DFT results

r²SCAN run on Rb2P3 (Fmmm, orthorhombic) finished: calculated density = 2.72 g cm⁻³, energy above the convex hull of competing phases = -50 meV/atom, crystal binding energy relative to isolated atoms = 2.90 eV per atom
Boltzmann equation in PET-MAD, on a structure that the potential relaxed and DFT didn't run on Zn2CaP2 (P-3m1, trigonal), temperature: 300, grain: 50 finished: relative coherence contribution to the lattice thermal conductivity at 300 K (BTE, machine-learned potential) = 2 %, fraction of the scattering of heat-carrying phonons arising from four-phonon (4ph) processes at 300 K in a Boltzmann transport calculation with a machine learning interatomic potential (MLIP) = 9 %, phonon mean free path at 50% cumulative lattice thermal conductivity at 300 K (BTE, machine-learning potential) = 39.7 nm, direction-averaged κL for 50 nm grains at 300 K from the phonon BTE with an MLIP = 3.47 W/(m·K)
r²SCAN run on CaPd3Be (Pm-3m) finished: average volume per atom = 16.1 Å^3/atom
DD-r²SCANH with spin-orbit coupling run on PbNa2S2 (P-3m1, trigonal) finished: bandgap difference (lowest direct − fundamental, DD-r2SCANH) = 0.17 eV
r²SCAN run on LiCdBO3 (P-6) finished: average volume per atom = 10.8 Å^3/atom [experimental value: volume 10.88 Å³/atom (diffraction)]
PBE run on Mg5HgTl3Al (P4mm), wavelength: 800, thickness: 10 finished: C*ab = 3, fraction of incident solar radiation absorbed by a flat surface = 14 %, T_vis (10 nm film) = 17 %, spectral width of the hyperbolic region = 0.00 eV
HSE06 run on dilithium hydrogen phosphate (Pmn2_1, orthorhombic) finished: theoretical minimum direct band gap = 7.22 eV
r²SCAN run on MoCaN2 (P6_3/mmc, hexagonal) finished: theoretical energy gap = 0.15 eV
r²SCAN+rVV10 run on LiTe3 (Im-3m) finished: E_form = -0.43 eV per atom
a calculation of effective masses (r²SCAN on HSE06's structure, without spin-orbit coupling) run on AgLuS2 (I4_1/amd, tetragonal) finished: mh* along the lightest direction = 0.46 mₑ, highest hole effective mass in any crystal direction = 2.55 mₑ, splitting between the top two valence bands at the VBM = 0.00 eV, smallest vertical gap to the next band up among states near the conduction band edge = 0.51 eV, minimum splitting between the top two valence bands near the VBM = 0.00 eV
anisotropic Eliashberg theory in PBEsol run on IrYC (P2_13, cubic) finished: Tc obtained by solving the anisotropic Eliashberg equations = 1.5 K
PBE run on YCCl (C2/m) finished: E_form = -1.29 eV per atom
r²SCAN run on ordered SrMg1.5Zn0.5 (P6_3/mmc, hexagonal) finished: spectral width of the hyperbolic region = 0.00 eV, C*ab = 2, lightness in CIE L*a*b* colour space = 86, color coordinate a* = 2, b* (yellowness/blueness) = 0.00, plasma energy (minimum over polarisation directions) = 2.78 eV
r²SCAN+rVV10 run on magnesium metavanadate (C2, monoclinic) finished: theoretical minimum direct band gap = 3.34 eV
r²SCAN+rVV10 run on SnInNa2 (P-6m2, hexagonal) finished: theoretical energy gap = 0.00 eV
HSE06 run on vacancy-ordered double perovskite cesium hexachloroplatinate (Fm-3m, cubic) finished: theoretical minimum direct band gap = 3.42 eV [experimental value: optical gap 2.16 eV (powder)]
HSE06 run on BaMg2V2O8 (I41/acd) finished: theoretical minimum direct band gap = 5.27 eV
PBEsol run on WOBr3 (Immm) finished: ion-clamped dielectric constant = 6.59, min. optical phonon freq. (Γ point) = 23 cm-1, top of the phonon spectrum at Γ with the LO–TO correction applied = 744 cm-1, largest principal value of Z*(W) = 12.01 e, largest principal refractive index = 3.02
r²SCAN run on Pd3Ba4Si5 (R3, rhombohedral) finished: average volume per atom = 25.2 Å^3/atom
r²SCAN run on Ta3B4 (Immm, orthorhombic) finished: net magnetization = 0.00 Bohr magnetons per atom
r²SCAN+rVV10 run on ThTlCsCl6 (F-43m, cubic) finished: average volume per atom = 31.6 Å^3/atom
r²SCAN run on vanadium pentoxide (Cmm2, orthorhombic) finished: pressure coefficient of the mean refractive index = 58.18 10⁻³ per GPa, highest photoelastic stress coefficient = 28.97 per TPa, maximum acousto-optic figure of merit M2 for longitudinal waves = 227.75 10⁻¹⁵ s³/kg, largest Brillouin scattering figure of merit n⁷p²/ρv = 2430.9 10⁻⁹ m² s/kg
r²SCAN+rVV10 run on boron oxide (C2, monoclinic) finished: E_form = -2.55 eV per atom [experimental value: B2O3 (phase not stated): formation enthalpy -1272.8 kJ/mol, or -2.6383 eV/atom (298 K, crystalline)]
HSE06 run on Zn4SrO5 (Amm2, orthorhombic) finished: E_form = -1.76 eV per atom
r²SCAN run on ZrThN2S (P3m1, trigonal) finished: electron density-of-states effective mass = 0.88 mₑ, lightest principal electron mass = 0.44 mₑ, heaviest principal electron mass = 0.93 mₑ, energy separation to the next conduction band at the CBM = 1.74 eV, hole density-of-states effective mass = 0.77 mₑ, mh* along the lightest direction = 0.57 mₑ
r²SCAN+rVV10 run on NbKO2F2 (P2_1/m, monoclinic) finished: average volume per atom = 16.1 Å^3/atom
r²SCAN run on Ni2Ca3Se2 (R-3m, rhombohedral) finished: net magnetization = 0.00 Bohr magnetons per atom
PBEsol run on ThSbSe (P4/nmm, tetragonal) finished: room-temperature resistivity = 14.5 uOhm cm
r²SCAN run on CuMgScP2 (P3m1, trigonal) finished: calculated density = 3.68 g cm⁻³, energy above the convex hull of competing phases = 25 meV/atom, crystal binding energy relative to isolated atoms = 4.24 eV per atom
r²SCAN run on orthorhombic iron disulfide finished: calculated density = 4.93 g cm⁻³, energy above the convex hull of competing phases = -94 meV/atom, crystal binding energy relative to isolated atoms = 4.04 eV per atom [experimental value: density 4.87 g/cm³ (marcasite, 298 K), cohesive energy 3.92 eV per atom (marcasite)]
r²SCAN, of the electrons alone, at long wavelengths run on beryllium fluoride (P6_3mc, hexagonal) finished: birefringence = 0.009, optical index n = 1.246 [experimental value: BeF2 (amorphous): refractive index 1.275 (at 589 nm)]
r²SCAN run on CaBN (C2/m) finished: E_form = -1.04 eV per atom